First-principles data

With DFT (r2SCAN), we obtain for AgNi2S4V in P-42m, no. 111 (under uniaxial strain of +2.4% in the [110] direction, other dimensions fixed) an electronic density of states near the Fermi level (within about 0.2 eV) of 0.487 states/eV per atom, a spin polarization P close to the Fermi level of -98.04 %, a maximum local spin moment of 0.774 μ_B, a strain energy Es of 2.102 meV/atom and a uniaxial normal stress (compression negative) of 1.509 GPa.
With DFT-PBEsol, we obtain for NPdSr2Zn in P4/mmm, no. 123 an electronic density of states near the Fermi level (within about 0.2 eV) of 0.351 states/eV per atom, a GH of 34.67 GPa, a VRH Young's modulus of 87.38 GPa, an elastic stiffness coefficient c11 of 109.9 GPa, an elastic stiffness coefficient c12 of 26.40 GPa and an elastic stiffness coefficient c13 of 34.73 GPa.
Calculations on half-Heusler CuMgSb with DFT-PBEsol yield an electronic density of states near the Fermi level (within about 0.2 eV) of 0.143 states/eV per atom.
With DFT-PBEsol, we obtain for CaGeRu2Si in I4mm, no. 107 an electronic density of states near the Fermi level (within about 0.2 eV) of 0.413 states/eV per atom, a GH of 61.43 GPa, a VRH Young's modulus of 158.0 GPa, an elastic stiffness coefficient c11 of 214.4 GPa, an elastic stiffness coefficient c12 of 81.98 GPa and an elastic stiffness coefficient c13 of 88.73 GPa.
With rSCAN, we obtain for Ag3Au in P-6m2, no. 187 an electronic density of states near the Fermi level (within about 0.2 eV) of 0.279 states/eV per atom and a mean Fermi velocity ⟨vF⟩ of 13.19 10⁵ m/s.
With r²SCAN+SOC, we obtain for NbRh3 in Pm-3m, no. 221 an electronic density of states near the Fermi level (within about 0.2 eV) of 0.526 states/eV per atom.
With WC, we obtain for Cd4ScZr3 in I4mm, no. 107 an electronic density of states near the Fermi level (within about 0.2 eV) of 0.573 states/eV per atom.
With MS-PBEl, we obtain for CoInRh2 in Fm-3m, no. 225 an electronic density of states near the Fermi level (within about 0.2 eV) of 0.571 states/eV per atom, a mean Fermi velocity ⟨vF⟩ of 4.006 10⁵ m/s, a spin polarization P close to the Fermi level of 10.72 % and a maximum local spin moment of 2.101 μ_B.
With DFT-PBEsol, we obtain for SnSi3 in Cmcm an electronic density of states near the Fermi level (within about 0.2 eV) of 0.184 states/eV per atom.
With hybrid DFT (HSE06), we obtain for D03 Fe3Ga (pressurized to 6 GPa) an electronic density of states near the Fermi level (within about 0.2 eV) of 0.454 states/eV per atom, a spin polarization P close to the Fermi level of -51.87 % and a maximum local spin moment of 3.125 μ_B. In experiments on Fe3Ga (Fm-3m) at ambient pressure, the ordered moment is 1.7 μB (for Fe).
With hybrid DFT (HSE06), we obtain for WC-type zirconium monosulfide in P-6m2, no. 187 an electronic density of states near the Fermi level (within about 0.2 eV) of 0.056 states/eV per atom.
Calculations on Ga3PSb2 in P3m1, no. 156 with PBEsol+SOC yield an electronic density of states near the Fermi level (within about 0.2 eV) of 0.041 states/eV per atom.